[r2SCAN+rVV10] BiScSe3 (P21/m), (10-1) surface: E_surf = 0.38 J/m²
[r2SCAN] (01-12) La3HgO2 surface (P-3m1): E_surf = 0.68 J/m²
[r2SCAN] (111) ordered Mg1.5Hg0.5Au surface (P4/mmm): vacuum work function = 3.99 eV
[r2SCAN] Heusler Ni2TiIn: ΔEf = -0.37 eV/atom; vs measured: formation enthalpy -114 kJ/mol (298 K, direct reaction calorimetry)
[r2SCANh] LuBi16Mg7O48 (Fmmm): ΔEf = -1.40 eV/atom
[r2SCAN] Ti5Ga3Al (P63/mcm) (remark: the magnetic order is undecided): max. atomic moment = 0.52 Bohr magnetons, saturation magnetization = 0.00 T, absolute value of the spin polarization at EF = 0.00 %, magnetic energy difference ΔE = E_other − EFM (lowest-energy other order) = -3 meV per magnetic atom
[r2SCAN] strontium germanate (SrGeO3) (P-1): bulk modulus B0 = 67 GPa; vs measured: SrGeO3 (Pm-3m): bulk modulus 203 GPa (powder, synchrotron X-ray diffraction at 22-55 GPa)
[r2SCAN] LaNi2Si2 (I4/mmm): bulk modulus B0 = 124 GPa
[r2SCAN] CuGa15Si16O48 (P31m): volume per atom = 11.4 A^3/atom
[r2SCAN+rVV10] Nb25S48 (Cm): volume per atom = 19.3 A^3/atom
[r2SCAN] (132) ordered Mg0.2Cd0.8O surface (I-4): E_surf = 1.03 J/m²
[r2SCAN] Ta4Nb3W (P4/mmm): calculated band gap Eg = 0.00 eV
[r2SCAN] Fe5Pd7 (C2/m): average vacancy-set energy = 1.33 eV
[PBEsol] (10-12) Y2In surface (P63/mmc): vacuum work function = 3.54 eV
[r2SCAN] Y2Ni5Si3 (Ibam): bulk modulus B0 = 147 GPa
[r2SCAN+rVV10] OsIn3 (P42/mnm): volume per atom = 22.5 A^3/atom
[r2SCAN+rVV10] half-Heusler ZrCoBi: net spin moment = 0.00 Bohr magnetons per atom
[r2SCAN] (10-10) beta-diniobium nitride surface (P-31m): E_surf = 2.85 J/m²
[r2SCAN+rVV10] Gd2AgSi3 (Imm2): ΔEf = -0.66 eV/atom
[r2SCAN+rVV10] ordered MgTe0.25Se0.75 (P-43m): calculated band gap Eg = 2.65 eV
[LDA] La4Pd3Cu (Pmm2): volume per atom = 23.7 A^3/atom
[HSE06] Ho2PoS2 (Immm) (remark: 4f levels left out): calculated band gap Eg = 2.18 eV
[r2SCANh] Tl2Hg3Te4 (C2/c): calculated minimum direct band gap = 1.65 eV, calculated band-gap energy (incl. SOC) = 1.48 eV, calculated density = 8.24 g/cm³, energy above the convex hull of competing phases = -7 meV per atom; vs measured: optical gap 0.9 eV (at an unstated temperature)
[r2SCANh] LaSc3Nb4(PO4)8(SO4)4 (P1): ΔEf = -2.55 eV/atom
[r2SCAN+rVV10] (11-3) CaLa2PtO6 surface (P21/c): E_surf = 1.52 J/m²
[r2SCAN+U] Na3Mn5Ge6O20 (P-1): calculated density = 4.49 g/cm³, energy above the convex hull of competing phases = -11 meV per atom
[r2SCAN] (10-12) InTi3N2 surface (P63/mmc): vacuum work function = 3.44 eV
[r2SCAN+rVV10] α-phosphorus sesquisulfide: net spin moment = 0.00 Bohr magnetons per atom
[RPBE] KSnAs (P63mc), (10-10) surface (remark: relaxed again to a volume 11% larger than its try's): CO adsorption energy (RPBE) = -0.12 eV
[r2SCAN+rVV10] ordered GaSb0.5P0.5 (P-4m2): bulk modulus B0 = 69 GPa
[r2SCAN+rVV10] (100) SrCaPb surface (Pnma) (remark: about 0.8 eV more on a face of like energy): electron affinity (semilocal DFT) = 1.83 eV, ionisation energy I at the semilocal level = 2.35 eV
[r2SCAN] SmCuGe (P63/mmc) (remark: 4f moments left out): net spin moment = 0.00 Bohr magnetons per atom